Simulation summary

r2SCAN, of the electrons alone, at long wavelengths run on RbNaSiO3 (#4) finished: refractive index = 1.588, birefringence magnitude = 0.016
DFT-r2SCAN run on Ba2MoO5 (#99) finished: maximum longitudinal piezoelectric stress coefficient e = 3.00 C/m², maximum longitudinal piezoelectric charge constant = 29.5 pC/N, maximum longitudinal piezoelectric voltage coefficient = 142.1 mV m/N, highest shear piezoelectric constant d of any crystal cut = 56.0 pC/N, hydrostatic piezoelectric charge coefficient = 32.1 pC/N, max. k_t² = 31.8 %
DFT-PBEsol run on ZrNi2Si2 (I4/mmm) finished: 300 K nanowire resistivity for a square cross section 8 nm on a side = 16.6 μΩ cm
DFT-r2SCAN run on CaYbF4 (P4/nmm) finished: bulk modulus B = 90 GPa
DFT-r2SCAN run on RbNbB2O6 (#8) finished: calculated density = 3.43 g cm⁻³, cohesive energy = 6.33 eV per atom
DFT-r2SCAN run on SrCaHg2 (#225) finished: calculated density = 7.59 g cm⁻³, energy above the lowest-energy combination of other phases = 14 meV/atom, cohesive energy = 1.78 eV per atom, N(E_F) = 0.60 per eV per atom
a calculation of masses (PBEsol's bands fitted to HSE06's, with spin-orbit coupling only for holes) run on Ca5Sb2O2 (#123), carriers: both finished: hole Fermi surface complexity factor (HSE06) = 1.1, assured N_v*K* for holes (HSE06) = 1.1, min[E_VB1(k) − E_VB2(k)] for the top two valence bands near the VBM (HSE06) = 0.07 eV
DFT-PBEsol run on half-Heusler LiAuSb finished: ΔH_f = -0.5 eV per atom
r2SCAN, for the best-conducting or the mean polarisation run on SrHg2Tl (#123) finished: lowest plasmon excitation energy (polarization-averaged or polarized along the best-conducting direction) = 7.45 eV
r2SCAN+rVV10 run on Na3VSeS3 (#9) finished: calculated density = 2.76 g cm⁻³, energy above the lowest-energy combination of other phases = 17 meV/atom, cohesive energy = 3.72 eV per atom
an independent-particle absorption spectrum (r2SCAN+rVV10, shifted to HSE06's gap) run on silicon diselenide (#122), gap: HSE06, wavelength: 589, thickness: 500 finished: computed energy of the absorption threshold above the fundamental gap = 0.36 eV, variation of the optical absorption onset with polarisation = 0.23 eV, linear absorption coefficient at a wavelength of 589 nm = 0.00 per μm, theoretical maximum solar cell efficiency for a film 500 nm thick = 0.9 %, refractive index at 589 nm = 2.64, 589 nm birefringence = 0.086
r2SCAN+rVV10 run on LuMgRh2 (#225) finished: ΔH_f = -0.8 eV per atom
r2SCAN+rVV10 run on ScICl4 (#12) (remark: without LO-TO splitting) finished: ω_max(Γ) = 313 cm⁻¹
DFT-r2SCAN run on antimonyl iodide (#64) finished: average electron effective mass = 0.35 m_0
r2SCAN+rVV10 run on Na2LiAlF6 (Ibca) finished: V/N = 11 Å³ per atom; vs experiment: Na2LiAlF6 (P21/c): volume = 10.63 Å³/atom (293 K, diffraction)
r2SCAN, for the best-conducting or the mean polarisation run on BaAlGe (#187) finished: photon energy at which the interband ε_2 reaches 1 for the best-conducting or the mean polarization = 0.72 eV, lowest plasmon excitation energy (polarization-averaged or polarized along the best-conducting direction) = 11.24 eV
DFT-HSE06 run on Ba3Ir2H12 (P-3m1) finished: computed bandgap energy = 4.4 eV
PBEsol, quasi-harmonic to first order run on YBe2Al2 (#139) finished: c-axis coefficient of thermal expansion α_c at 300 K calculated with PBEsol = 7.4 ppm/K
self-consistent phonons (a learned potential corrected by r2SCAN+rVV10, on DFT's structure as the potential relaxed it when warm) run on PrAgCl4 (#143), temperature: 300 finished: lowest static mode wavenumber in the superlattice at 300 K from SCPH using an r2SCAN-corrected machine-learned force field = -17 cm⁻¹, static frequency of the softest cell-doubling mode at 300 K (SCPH, r2SCAN-corrected potential) = -17 cm⁻¹, static SCPH frequency of the lowest zone-center optical mode at 300 K using an r2SCAN-corrected MLIP = -12 cm⁻¹, static frequency of the lowest zone-center optical phonon, if polar, at 300 K (SCPH, r2SCAN-corrected potential) = -12 cm⁻¹, lattice anharmonicity σ at 300 K calculated by SCPH with an r2SCAN+rVV10-corrected machine-learning force field = 0.36, equilibrium volume at 300 K (SCPH, r2SCAN-corrected MLIP) = 23.26 Å³ per atom
DFT-r2SCAN run on NaZn4As3 (#166) finished: calculated density = 5.23 g cm⁻³, energy above the lowest-energy combination of other phases = -16 meV/atom, cohesive energy = 2.30 eV per atom
DFT-PBEsol run on Th3InC (#221) finished: magnetic moment = 0.0 μ_B/atom
r2SCAN+rVV10 run on sodium peroxide (#189) finished: magnetic moment = 0.0 μ_B/atom
DFT-r2SCAN run on PrMgPd2 (#225) finished: V/N = 21 Å³ per atom
r2SCAN+rVV10 run on potassium tetraperoxoniobate (#121) finished: ΔH_f = -1.6 eV per atom